Simulation summary

Calculations on monoclinic ordered BeSiSb1.5P0.5 in C2, No. 5 with r2SCAN+rVV10 yield a D_calc of 4.40 g/cm³, a signed distance to the hull of all other phases (positive above) of 67 meV/atom and an E_coh per atom of 3.71 eV atom⁻¹. With BSE on r2SCAN, we obtain for tetragonal Zn4BeS5 in I-4m2, No. 119 a Be K-edge linear dichroism of 14.48 Mb and an energy of the first Be K-edge peak below the conduction band minimum (BSE) of 0.3 eV. With DFT (r2SCAN), we obtain for YPd5Al2 in I4/mmm a width of the hyperbolic energy window of 0.00 eV, a C* (CIE L*C*h) of 3.8, a lightness index L* of 74, a redness (a*) of 0.00, a CIELAB yellow-blue coordinate b* of -4 and a lowest principal plasma energy of 3.23 eV. Calculations on monoclinic NaAu4Ga2 in P21/c, No. 14 with DFT (r2SCAN) yield a compression modulus of 88 GPa. Calculations on the (20-1) surface of V2WO8 in Cm with DFT (r2SCAN) (remark: may be polar) yield a surface energy σ of 0.71 J/m^2. With r2SCAN0, we obtain for Ba2Ge3O8 in P21/c a calculated smallest direct gap of 6.24 eV, a D_calc of 4.73 g/cm³ and a signed distance to the hull of all other phases (positive above) of 20 meV/atom. Calculations on orthorhombic Sc3CoC4 in Immm, No. 71 with r2SCAN+rVV10 yield a max. atomic moment of 0.55 Bohr magnetons, a saturation magnetic polarisation J_s of 0.00 T, an abs((N_↑ − N_↓)/(N_↑ + N_↓)) at E_F of 0.00 % and a FM stabilisation energy against the most favourable competing order of -5 meV per magnetic atom. With AMSET without the carriers' screening of phonons (r2SCAN's bands fitted to HSE06's, with spin-orbit coupling), we obtain for tetragonal TlInSe2 in I4/mcm a hole mobility at 600 K (AMSET) of 11 cm²/(V s), a (S²σ)_max for hole doping (AMSET, T = 600 K) of 2.9 μW/(cm K²), an AMSET-predicted Seebeck coefficient α at n_h = 10¹⁹ cm⁻³ and T = 600 K of 312 μV K⁻¹, a p-type zT_max at 600 K for an assumed κ_lat of 0.15, a μ_h (AMSET, 600 K, second-best axis) of 14 cm²/(V s) and an intrinsic hole–polar-phonon scattering rate at 600 K of 342.4 per ps. With GW (G0W0@r2SCAN), we obtain for tetragonal ordered Mg0.5Hg0.5Se in P-4m2, No. 115 (start: r²SCAN) a calculated band gap of 1.84 eV. With DFT (r2SCAN), we obtain for Mg2Ti3O8 in P63mc an ε_∞ (r2SCAN) of 4.59. With DFT (r2SCAN), we obtain for trigonal Y3RuCu2 in P-3m1, No. 164 an E_form of -0.28 eV atom⁻¹. With DFT (r2SCAN), we obtain for the (101) surface of CaAg10Zn2 in Fmmm a surface energy σ of 0.96 J/m^2. Calculations on Ruddlesden-Popper Ba2SnO4 in I4/mmm, No. 139 (bands: hse06, direction: fastest, kelvin: 228, field: 300, length: 50) with ensemble Monte Carlo (on r2SCAN's valleys corrected by HSE06) yield a μ_e along the field (Monte Carlo, 228 K) of 150 cm²/(V s). With strained cells' levels (r2SCAN, without spin-orbit coupling), we obtain for Sc4SeS5 in C2/m a conduction-band deformation potential of 3.3 eV. With DFT (r2SCAN), we obtain for orthorhombic AgMg2GaS4 in Pmn21, No. 31 a volume of 22.2 Å³/atom. Calculations on CuIn3Sb2Te2 in P-4m2 with HSEsol yield a magnetic moment per atom of 0.00 Bohr magnetons per atom. With DFT (r2SCAN), we obtain for the (001) facet of orthorhombic K2Zn3SiAs4 in Ibam, No. 72 a VBM depth below vacuum of 2.01 eV. With r2SCAN+rVV10, we obtain for the (100) facet of monoclinic Lu(OH)2Cl in P21/m, No. 11 a surface energy σ of 0.52 J/m^2. Calculations on the (130) facet of orthorhombic MoCr3 in Cmcm, No. 63 with DFT (r2SCAN) yield a surface energy σ of 3.04 J/m^2. With the Bethe-Salpeter equation for an X-ray absorption spectrum (on r2SCAN's bands), we obtain for RbNa2P in Pmmn a σ_abs at the first P K-edge XAS peak (BSE) of 0.24 Mb. With DFT (r2SCAN), we obtain for monoclinic KYGeS4 in P21, No. 4 a calculated Kane parameter E_p for the transition across the lowest direct bandgap of 0.08 eV. Calculations on monoclinic YCuW2O8 in P2/c, No. 13 with HSE06, on the structure from r2SCAN0 yield a high-frequency dielectric constant (HSE06) of 4.63. Calculations on orthorhombic Mo3Al2Si4 in C222, No. 21 (spin-orbit: if heavy) with anisotropic Eliashberg theory in r2SCAN yield an anisotropic Eliashberg T_c (r2SCAN, with any spin-orbit correction) of 0.6 K. With DFT (r2SCAN), we obtain for tetragonal Sr2GeO4 in I4/mmm, No. 139 a rigidity modulus of 81 GPa and an E-modulus of 201 GPa. With DFT (r2SCAN), we obtain for cubic Sc3Se3S in I4132, No. 214 a variation of reflectance R with polarisation at 633 nm of 0 points, a mean interband contribution to Im ε between 800 and 2500 nm of 3.6, a volume-normalized absorption cross-section of a small spherical particle in water, averaged over λ = 700–1350 nm of 12.1 μm² per μm³ and a volume-normalized absorption cross-section of a small spherical particle in water, averaged over λ = 400–700 nm of 8.8 μm² per μm³. Calculations on the (10-10) surface of Ti3SiC2 in P63/mmc with r2SCAN+rVV10 yield an electron work function of 4.06 eV. When Ti3SiC2 (P63/mmc) is measured, the work function is 5.07 eV. Calculations on monoclinic Pb2P3O10 in Cm, No. 8 (element: O) with r2SCAN, with a core hole yield a site-averaged oxygen 1s XPS binding energy calculated with a core hole of 528.62 eV and a ΔE_B of O 1s (max − min over sites) of 2.27 eV. With DFT (r2SCAN), we obtain for ZnSc2Se4 in Fd-3m a calculated smallest direct gap of 0.52 eV. When it is measured, the band gap is 1.35 eV (powder, diffuse reflectance). Calculations on schafarzikite-type ZnSb2O4 with HSEsol yield a calculated smallest direct gap of 3.53 eV, a D_calc of 5.88 g/cm³ and a signed distance to the hull of all other phases (positive above) of 1 meV/atom. Calculations on trigonal InSiS3 in P-31m, No. 162 (gap: HSE06, wavelength: 589, thickness: 500) with an independent-particle absorption spectrum (r2SCAN, shifted to HSE06's gap) yield a calculated absorption onset relative to the band gap of 0.44 eV, a refractive index n (λ = 589 nm) of 2.48 and an optical anisotropy Δn (589 nm) of 0.332. Calculations on monoclinic Y2MoO6 in C2/c, No. 15 with DFT (r2SCAN) yield a lattice thermal conductivity along the most conductive direction at 300 K (BTE, r2SCAN) of 3.71 W m⁻¹ K⁻¹. Calculations on hexagonal Gd(OH)3 with DFT (r2SCAN) yield a D_calc of 5.51 g/cm³, a signed distance to the hull of all other phases (positive above) of -28 meV/atom and an E_coh per atom of 4.86 eV atom⁻¹. In the lab, it shows a density of 5.56 g/cm³.